Formula  Symmetry  System  Theory  Remark  Result  measured
NiOBr  Pmmn  -  DFT-LDA  -  net spin moment 0.00 μB/atom  -
Ca2SeF2  P-3m1  -  DFT-LDA  -  bulk elastic modulus 74 GPa  -
NiRb2BrCl2I  Amm2  -  PET-OMat-S (machine-learned potential)  without LO-TO splitting  highest optical phonon frequency at Γ 344 cm^-1  -
Ga3Pt4ErSr2  P-4m2  -  DFT (PBEsol)  -  E_f -0.87 eV atom⁻¹  -
Zr2Hf2N3  R3m  +1.6% axial strain in the [0001] direction  DFT (PBEsol)  -  near-Fermi-level density of states (DOS, window half-width ≈ 0.2 eV) 0.627 states/eV per atom; E_strain 3.221 meV per atom; axial stress under uniaxial loading (tensile positive) 5.124 GPa  -
AgCoTi2  I4/mmm  -  DFT-LDA  doubtful: it includes the strain energy of another functional's geometry  E_f -0.06 eV atom⁻¹  -
CuZnO2  Pmmn  -  MACE-MPA-0 (machine-learned potential)  without LO-TO splitting  highest optical phonon frequency at Γ 420 cm^-1  -
TaKI6  C2/m  -  MGGAC  -  calculated energy band gap 1.44 eV  -
Mg2SrO3  Immm  cell parameters taken from BaMg2O3  TM  -  directional harmonic mean hole mass ⟨1/mh*⟩⁻¹ 0.893 m_e  -
C4H8N2O4  C2/m  at 2 GPa  r2SCAN+D3(BJ)  -  calculated direct gap Eg,dir 3.297 eV  -
Cd2BeSSe2  Cm  -  DFT (PBEsol)  -  transverse elastic wave velocity in the polycrystal 2.142 km s⁻¹; Debye temperature derived from elastic moduli 252.6 K  -
alpha-PbO2-type stannic oxide  -  -1.2% axial strain in the [001] direction  HSE06 hybrid DFT  -  calculated direct gap Eg,dir 3.254 eV; median optical transition energy E_med 11.22 eV; E_strain 1.394 meV per atom; axial stress under uniaxial loading (tensile positive) -2.959 GPa  SnO2 (Pbcn): band gap 3.74 eV (film, optical transmission)
InAl5N6  P3m1  -3% biaxial strain in the (0001) plane, other dimensions held  r2SCAN meta-GGA  -  effective mass of electrons 0.52 m_e  -
LiKRbP  P63mc  -  DFT (PBEsol)  doubtful: the gap is so narrow that the bands may be inverted  effective mass of electrons 0.14 m_e  -
PbSrSSe  R3m  -  MACE-MPA-0 (machine-learned potential)  -  elastic stiffness c44 33.36 GPa; Poisson's ratio (Hill) 0.252; longitudinal wave speed cL in a polycrystal 3.642 km s⁻¹; transverse elastic wave velocity in the polycrystal 2.097 km s⁻¹; Debye temperature derived from elastic moduli 225.1 K  -
Chevrel-phase Mo3S4  -  [11-20]–[0001] shear strain: +3%  GAM  -  calculated energy band gap 0.00 eV  unstrained Mo3S4 (Mo6PbS8 type, R-3): band gap 0 eV (a metal, no gap)
Ga4Bi4Se8TeS3  Pm  -  rev-vdW-DF2  -  density ρ 6.011 g cm⁻³; ⟨dNN⟩ 2.564 Å; unit-cell parameter a 6.956 Å; lattice constant b 4.045 Å; lattice parameter c 19.47 Å; conventional unit cell angle β 96.56 degrees  -
GeSi10C5  P3m1  at 12 GPa  r2SCAN meta-GGA  -  density ρ 3.649 g cm⁻³; ⟨dNN⟩ 1.992 Å; smallest first-neighbour distance of germanium 1.855 Å; longest Ge–neighbour distance in the first coordination sphere 1.855 Å; (V − V0)/V0 -19.12 %  -
A15 Zr3Au  Pm-3n  +1.5% biaxial strain in the (111) plane  r2SCAN meta-GGA  doubtful  E_strain 4.265 meV per atom  -
Hf6NiGa2  P-62m  -  PET-OMat-S (machine-learned potential)  -  lowest Γ-point phonon frequency excluding acoustic modes (imaginary reported as negative) 67.47 cm^-1  -
Ge7Si  P-4m2  -1% axial strain in the [100] direction  revTPSS  -  calculated energy band gap 0.15 eV  -
FeZr3Hf3Sb2  P-62m  -  r2SCAN meta-GGA  -  density ρ 9.793 g cm⁻³; ⟨dNN⟩ 2.799 Å; unit-cell parameter a 7.754 Å; lattice parameter c 3.610 Å; mean distance d_avg of the 6 nearest atoms from the Fe site 2.571 Å  -
SnCrCs4Br12  R-3m  -  DFT (PBEsol)  -  near-Fermi-level density of states (DOS, window half-width ≈ 0.4 eV) 0.726 states/eV per atom; spin polarisation in the vicinity of the Fermi level 32.10 %; maximum site-projected spin moment 2.135 μ_B  -
C18H4Cl4As4S4  P-1  at 2 gigapascals  SCAN+rVV10  -  calculated energy band gap 0.87 eV  -